DFT-r2SCAN gives the Ti-V-Ag compound Ti₂VAg [P4₂/mmc] an atomic volume of 15.8 Å3/atom.
GFN1-xTB (tight binding) gives Ti₃C (titanium carbide) [R3̄c] an atomic volume of 14.1 Å3/atom.
HISS gives the Zr-Mo compound Zr₅Mo [C2/m] an atomic volume of 22.2 Å3/atom.
PET-OMat-S (machine-learned potential) predicts that thallium tin triiodide [R3̄] has an atomic volume of 47.6 Å3/atom.
PET-MAD-S 1.6 (machine-learned potential) gives Al4PAs2Sb [R3m] (+3% uniaxial strain along [0001]) an atomic volume of 24.3 Å3/atom.
DFT (LDA) gives TiMoS₄ (titanium molybdenum sulfide) [Pm] an atomic volume of 16.9 Å3/atom.
r2SCAN+D4 predicts that Bi₄P₂Se₃ [P3̄m1] has an atomic volume of 27.2 Å3/atom.
GFN1-xTB (tight binding) gives the Rh-Ga compound Rh₇Ga [Fm3̄m] an atomic volume of 13.6 Å3/atom.
MACE-MPA-0 (machine-learned potential) predicts that KMg2Cd2P3 [R-3m] has an atomic volume of 24.0 Å3/atom.
DFT-r2SCAN predicts that YGaCO [R3̄m] (uniaxially strained by -3% along [11̄00]) has an atomic volume of 13.4 Å3/atom.
DFT-r2SCAN gives wurtsalt ZnZrN2 [P3m1] (+3% biaxial strain in the (0001) plane) an atomic volume of 12.9 Å3/atom.
MACE-MPA-0 (machine-learned potential) predicts that KRbNa₂ZrS₃Se [Cm] (remark: doubtful: the cells may differ in a second way, such as a distortion that only some of them made, so their differences needn't come from the stated change) has an atomic volume of 35.9 Å3/atom.
PET-OMat-S+D3(BJ) (machine-learned potential) gives ZrSHCl [R3m] (uniaxially strained by -2.4% along [11̄00]) an atomic volume of 16.4 Å3/atom.
WC predicts that SrCaGe₂Se₄ [P2/m] has an atomic volume of 25.3 Å3/atom.
PET-OMAD-S (machine-learned potential) predicts that CsRbMg₂Sb₂ (cesium rubidium magnesium antimonide) [P4mm] has an atomic volume of 34.2 Å3/atom.
PBEsol0 gives magnesium diarsenate [C2/m] (at 15 GPa) an atomic volume of 10.4 Å3/atom. Experimentally, Mg2As2O7 (C2/m) at ambient pressure has a volume of 11.77 Å³/atom (diffraction).
PET-OMAD-S (machine-learned potential) predicts that monoclinic ZrO2 [P21/c] (at 10 GPa) has an atomic volume of 10.8 Å3/atom. Measurements on ZrO2 (P21/c) at ambient pressure find a volume of 11.73 Å³/atom (298 K, diffraction).
r2SCAN+D3(BJ) gives ZrTaSeTe3 [P3m1] (-0.5% biaxial strain in the (0001) plane) an atomic volume of 27.3 Å3/atom.
DFT-HSE06 gives germanium oxide [I4̄m2] an atomic volume of 17.6 Å3/atom. As measured, GeO2 (P42/mnm) has a volume of 9.26 Å³/atom (diffraction).
DFT-PBEsol gives the Co-Au-Cu-Sn compound CoAu₂CuSn₂ [Immm] (uniaxially strained by -0.75% along [100]) (remark: not the ground state) an atomic volume of 17.2 Å3/atom.
DFT-r2SCAN gives RbTlGe₂Cl₆ [R3] (remark: doubtful: it relaxed to a cell whose proportions differ from the given one's by over 8%) an atomic volume of 31.0 Å3/atom.
DFT (LDA) predicts that Ba₅SSe₄ [Immm] has an atomic volume of 33.4 Å3/atom.
rVV10 gives KGaSSe [C2/m] an atomic volume of 26.5 Å3/atom.
rigid-ion Morse (force field) gives BaCaSn₃O₈ (barium calcium tin oxide) [Cm] an atomic volume of 15.1 Å3/atom.
AM05 gives TiNiGe [Pnma] (+1.5% biaxial strain in the (001) plane) an atomic volume of 13.8 Å3/atom.
r2SCAN+D3(BJ) gives α-nitrogen (N) (remark: doubtful: two programs disagree under rev-vdW-DF2) an atomic volume of 19.7 Å3/atom.
Tersoff (force field) gives 8H-carborundum (biaxial ε_∥ = +1%, (0001) plane) an atomic volume of 10.3 Å3/atom. Measurements on unstrained SiC (8-layer polytype, P63mc) find a volume of 10.34 Å³/atom (diffraction).
DFT-HSE06 predicts that Ti2RuSi2 [Immm] (+0.8% biaxial strain in the (001) plane) has an atomic volume of 14.7 Å3/atom.
SevenNet-0 (machine-learned potential) predicts that the Ag-Al compound AgAl₃ [Cmcm] has an atomic volume of 16.7 Å3/atom.
EAM (force field) gives the Fe-Pt compound FePt₂ [Immm] (remark: doubtful: it relaxed to a cell whose proportions differ from the given one's by over 8%) an atomic volume of 13.5 Å3/atom.
DFT-HSE06 gives Sr₂AgAuPd₂Si₄ [C222] an atomic volume of 19.2 Å3/atom.
DFT-HSE06 gives Li₂SrPbP₂ (lithium strontium lead phosphide) [P3̄m1] an atomic volume of 21.2 Å3/atom.